Calculated properties

| formula | space group | case | functional | volume [Å³/atom] | lab value |
|---|---|---|---|---|---|
| BaBrNSr | #160 | - | WC | 26.0 | - |
| trigonal Te | P3121 | -2% biaxial strain in the (0001) plane | PBEsol+D3(BJ) | 30.5 | unstrained Te (P3221): volume = 33.77 Å³/atom (diffraction) |
| Li2InHg | Fm-3m | at 2 GPa | DFT-PBEsol | 17.0 | - |
| AlTiW | #42 | -0.8% uniaxial strain parallel to [010] | PW91 | 16.2 | - |